orthorhombic SnSiGe2 in I212121 / DFT-PBEsol / density ρ: 4.905 g/cm³ / mean distance to the closest neighbouring atom: 2.474 Å / a-axis lattice constant: 5.835 Å / lattice parameter b: 5.838 Å / unit cell dimension c: 11.61 Å / average distance d_avg from Ge to the 4 nearest atoms: 2.491 Å
NiRu2Al3 in P-3m1 / DFT-PBE / density ρ: 7.256 g/cm³ / mean distance to the closest neighbouring atom: 2.541 Å / a-axis lattice constant: 4.200 Å / unit cell dimension c: 5.119 Å / average distance d_avg from Ru to the 8 nearest atoms: 2.567 Å / average distance d_avg from Ni to the 8 nearest atoms: 2.571 Å
monoclinic La3YGe2I4 in Pm / PBE+D3(BJ) / density ρ: 5.450 g/cm³ / mean distance to the closest neighbouring atom: 3.079 Å / a-axis lattice constant: 7.569 Å / lattice parameter b: 4.385 Å / unit cell dimension c: 10.93 Å / lattice parameter β (conventional cell): 103.3 degrees
monoclinic ZrTi3S7O in Cm / DFT-PBEsol / density ρ: 3.334 g/cm³ / mean distance to the closest neighbouring atom: 2.226 Å / a-axis lattice constant: 11.10 Å / lattice parameter b: 4.795 Å / unit cell dimension c: 9.757 Å / lattice parameter β (conventional cell): 114.2 degrees
cubic LaBi3 in Pm-3m / DFT (r2SCAN) / density ρ: 10.12 g/cm³ / mean distance to the closest neighbouring atom: 3.541 Å / a-axis lattice constant: 5.008 Å / average distance d_avg from Bi to the 12 nearest atoms: 3.541 Å [experimental value: a = 4.99 Å]
rhombohedral SnPb3C2Ge2 in R3m / DFT-PBEsol / density ρ: 8.295 g/cm³ / mean distance to the closest neighbouring atom: 2.375 Å / a-axis lattice constant: 3.482 Å / unit cell dimension c: 52.04 Å / mean nearest-neighbour (NN) separation for lead: 2.293 Å / mean nearest-neighbour (NN) separation for tin: 2.139 Å
cubic In4AsP3 in P-43m / DFT-PBE / density ρ: 4.783 g/cm³ / mean distance to the closest neighbouring atom: 2.598 Å / a-axis lattice constant: 6.016 Å / average distance d_avg from P to the 4 nearest atoms: 2.591 Å / average distance d_avg from As to the 4 nearest atoms: 2.648 Å
cubic NaLiTi4O8 in F-43m / DFT-PBEsol / density ρ: 3.782 g/cm³ / mean distance to the closest neighbouring atom: 2.006 Å / a-axis lattice constant: 8.498 Å / average distance d_avg from Li to the 4 nearest atoms: 2.038 Å / average distance d_avg from Na to the 4 nearest atoms: 2.103 Å
monoclinic Fe5Co2MnPtNi in Pm / DFT-PBEsol / density ρ: 10.21 g/cm³ / mean distance to the closest neighbouring atom: 2.426 Å / a-axis lattice constant: 6.301 Å / lattice parameter b: 2.767 Å / unit cell dimension c: 6.597 Å / lattice parameter β (conventional cell): 93.85 degrees
PtMo3Se8 in Pmm2 / rVV10 / density ρ: 7.080 g/cm³ / mean distance to the closest neighbouring atom: 2.577 Å / a-axis lattice constant: 3.387 Å / lattice parameter b: 13.06 Å / unit cell dimension c: 5.911 Å / average distance d_avg from Se to the 3 nearest atoms: 2.594 Å
cubic LuCuAuIn in F-43m / DFT-PBEsol / density ρ: 12.42 g/cm³ / mean distance to the closest neighbouring atom: 2.880 Å / a-axis lattice constant: 6.652 Å / average distance d_avg from Au to the 8 nearest atoms: 2.880 Å / average distance d_avg from Cu to the 8 nearest atoms: 2.880 Å
rhombohedral Cd2Al4S7O in R3m / DFT (r2SCAN) / density ρ: 3.755 g/cm³ / mean distance to the closest neighbouring atom: 2.295 Å / a-axis lattice constant: 7.051 Å / unit cell dimension c: 17.66 Å / average distance d_avg from O to the 4 nearest atoms: 2.126 Å / average distance d_avg from S to the 4 nearest atoms: 2.435 Å
tetragonal Cd4Mg3ZnTe8 in I-4m2 / DFT-PBEsol / density ρ: 5.085 g/cm³ / mean distance to the closest neighbouring atom: 2.739 Å / a-axis lattice constant: 9.077 Å / unit cell dimension c: 12.75 Å / average distance d_avg from Zn to the 4 nearest atoms: 2.664 Å / average distance d_avg from Mg to the 4 nearest atoms: 2.775 Å
monoclinic LiBi4Sb4InTe14 in P2/m / PBE+D3(BJ) / density ρ: 7.120 g/cm³ / mean distance to the closest neighbouring atom: 3.004 Å / a-axis lattice constant: 7.468 Å / lattice parameter b: 4.326 Å / unit cell dimension c: 23.32 Å / lattice parameter β (conventional cell): 90.13 degrees
CsK3Ag4O4 in Imm2 / DFT-PBEsol / density ρ: 4.499 g/cm³ / mean distance to the closest neighbouring atom: 2.258 Å / a-axis lattice constant: 5.722 Å / lattice parameter b: 9.909 Å / unit cell dimension c: 9.707 Å / average distance d_avg from Cs to the 4 nearest atoms: 2.883 Å
tetragonal Mg5Zn3O8 in I4/mmm / DFT-PBEsol / density ρ: 4.864 g/cm³ / mean distance to the closest neighbouring atom: 2.111 Å / a-axis lattice constant: 5.994 Å / unit cell dimension c: 8.471 Å / average distance d_avg from Zn to the 6 nearest atoms: 2.125 Å / average distance d_avg from Mg to the 6 nearest atoms: 2.115 Å